DFT results

PBE+rVV10L gives Ge2SSe (space group Pmc21) a computed energy gap of 1.08 eV. Measurements on Ge2SSe (alloy, Pnma) find a band gap of 1.38 eV (polarised absorption and photoreflectance). PBE+SOC gives the (001) facet of rock salt PbTe (space group Fm-3m) (13.1 Å thick layer) (remark: doubtful: it includes the strain energy of another functional's geometry) a γ_surf of 0.13 J m-2. DFT-PBEsol gives the (100) facet of LaCo2B2 (space group I4/mmm) (5.3 Å thick layer) a γ_surf of 2.48 J m-2. PBE+D3(BJ) predicts that the neutral Vac_{Ga} defect (next to 1 Ga and 3 Se) in InGaSeTe (space group P3m1) (periodic cell with 32 atoms) has an average outward displacement of the defect's nearest neighbors of -0.468 Å and a maximum displacement of a host atom from its unrelaxed position of 1.418 Å. RPBE gives the neutral Vac_{Sn} defect (3-fold site) in Sn2CGe (space group R3m) (28-atom supercell, referenced to the pure elements) (remark: doubtful: it includes the strain energy of another functional's geometry) an E_f of 1.78 eV. HSEsol predicts that a sheet of In2SeS (space group P-3m1) (2 layers) has an IP of 6.34 eV. PBE+D3(BJ) predicts that SiGe3O8 (space group C2) (remark: doubtful: it includes the strain energy of another functional's geometry) has a heat of formation of -1.91 eV/atom. DFT-PBEsol gives the (010) facet of TaNbAsP (space group Imm2) (6.8 Å thick layer) a density of states within about 0.2 eV of the Fermi energy of 0.659 states/eV per atom. PBE+D3(BJ) predicts that the neutral Vac_{Mo} defect (site 1 of 2) in ordered W0.25Mo0.75Se2 (space group P-6m2) (periodic cell with 36 atoms) (remark: doubtful: the moment doesn't fit the electron count, so bands are partly filled on this k-mesh) has a total spin moment ms of the cell of 0.721 μ_B and a highest spin moment of any atom of 0.108 μ_B. DFT-PBE gives the Ge_{Al} defect (site 1 of 2) in rhombohedral Al4C3 (space group R-3m) (1 out of 16) (remark: doubtful: it includes the strain energy of another functional's geometry) a ΔE_sub of 2.74 eV. DFT-PBE gives the neutral Vac_{As} defect (site 6 of 8) in ordered Ga0.5Al0.5As (space group Cm) (32-atom supercell, referenced to the pure elements) (remark: doubtful: it includes the strain energy of another functional's geometry) an E_f of 3.12 eV. r2SCAN+D3(BJ) predicts that a sheet of Bi2Te2Se (space group R-3m) (2 layers) has a computed lowest direct band-gap energy E_dir of 0.717 eV. In the lab, Bi2Te2Se (R-3m) shows a band gap of 0.3 eV (n-type). DFT (r2SCAN) predicts that the neutral Vac_{As} defect in cristobalite-type BAsO4 (30-atom supercell, referenced to the pure elements) has an E_f of 9.43 eV. DFT (r2SCAN) predicts that the Mn_{Bi} defect in a sheet of BiSbTe3 (1 out of 4) (remark: doubtful: it includes the strain energy of another functional's geometry) has a ΔE_sub of 0.14 eV. DFT-PBE predicts that the (11-20) facet of InGaBAs3 (space group P3m1) (5.9 Å thick layer) has a γ_surf of 0.32 J m-2. DFT-PBEsol gives a (100) film of PaSb2 (about 9 Å thick, with Pb for the outermost Sb) (remark: doubtful) a net spin moment of 0.22 Bohr magnetons per atom. PET-OMat-S (machine-learned potential) gives the Cd_{Na} defect in thenardite (Na2SO4) (1 out of 8) a ΔE_sub of 3.49 eV. DFT-PBEsol gives a neutral In vacancy (next to 4 P) in In2AlP2Sb (space group Imm2) (30-atom cell) (remark: doubtful: the moment doesn't fit the electron count, so bands are partly filled on this k-mesh) a total spin moment ms of the cell of 0.597 μ_B and a highest spin moment of any atom of 0.047 μ_B. PBE+D3(BJ) gives the (010) facet of AgAl3 (space group C2/m) (7.4 Å thick layer) a γ_surf of 1.29 J m-2. DFT-PBEsol predicts that AuInSe2 (space group R3m) has an atomic volume of 27.4 Å³ per atom. DFT-PBEsol gives Pb substituting for Mg in MgAl4 (space group P-1) (1 in 7) a ΔE_sub of 0.84 eV. r2SCAN+D3(BJ) predicts that an ultrathin sheet of ordered PtS0.5Se1.5 (space group P2/m) (2 layers thick) has a computed energy gap of 0.68 eV. PBE+D3(BJ) predicts that an ultrathin sheet of NbMoS4 (space group C2/m) (1-layer) has a workfunction of 5.99 eV. DFT-PBEsol predicts that the (001) facet of CoFe (space group Imma) (4.0 Å thick layer) has a density of states within about 0.2 eV of the Fermi energy of 0.787 states/eV per atom, a spin polarisation of the electronic states near the Fermi level of -52.14 % and a highest spin moment of any atom of 2.766 μ_B. PET-MAD-S 1.6 (machine-learned potential) predicts that the (11-20) facet of Cd2NF (space group R-3m) (6.9 Å thick layer) has a γ_surf of 1.05 J m-2. rVV10 predicts that an ultrathin sheet of MgSiTe3 (space group R3m) (2 layers thick) has an average distance from each atom to its closest neighbor of 2.823 Å, a thickness t measured between outermost atomic centres of 17.41 Å and a mean spacing of neighbouring layers of 10.34 Å. vdW-DF predicts that the (010) facet of PtPdSi2 (space group Pmc21) (6.1 Å thick layer) has a workfunction of 4.77 eV. PBE0@PBE gives Hf2SnS3Se3 (space group Cm) a computed energy gap of 1.71 eV. rev-vdW-DF2 gives a sheet of GeSb2STe3 (space group R3m) (1 layer) (remark: doubtful) an electron affinity (EA) of 4.68 eV. DFT-PBE predicts that the (001) facet of AuIn2Sn2 (space group C2/m) (6.4 Å thick layer) has a density of states within about 0.2 eV of the Fermi energy of 0.443 states/eV per atom. MACE-MPA-0 (machine-learned potential) gives the (110) facet of Al2Cu (space group Immm) (11.3 Å thick layer) a γ_surf of 0.60 J m-2. DFT-PBE predicts that MgZnSSe (space group P3m1) has an atomic volume of 23.4 Å³ per atom.